Computed values

compound, symmetry, measured, theory, formation energy per atom [eV/atom]
BiSI, P4/mmm, "BiSI (Pnma): formation enthalpy = -121.2 kJ/mol (powder, 298 K, EMF with an ionic-liquid electrolyte)", r²SCAN+D4, -0.29
monoclinic Na₂PdO₃, C2/m, -, DFT-r2SCAN, -1.25
anatase-type IrO₂, -, "IrO2 (P42/mnm): formation enthalpy = -241.5 kJ/mol, or -0.8343 eV/atom (298 K)", DFT-r2SCAN, -0.63
tetragonal PtBe₂, I4/mmm, -, DFT-r2SCAN, -0.33
monoclinic Pb₂HgO₂Br₂, C2/m, -, rev-vdW-DF2, -0.96
orthorhombic CaPtGe, Pnma, -, DFT-r2SCAN, -0.98
hexagonal Rh₆Bi₂As₃, P6̄m2, -, DFT-PBE, -0.30
cubic Ba₂GaTaO₆, Fm3̄m, -, DFT-r2SCAN, -3.01
ScNb2AlC2, P63/mmc, -, DFT-r2SCAN, -0.68
orthorhombic MgPdPt, Imm2, -, DFT-r2SCAN, -0.55
ThSe, P63/mmc, -, DFT-r2SCAN, -1.66
monoclinic CsBrCl₄, C2/m, -, DFT-r2SCAN, -0.88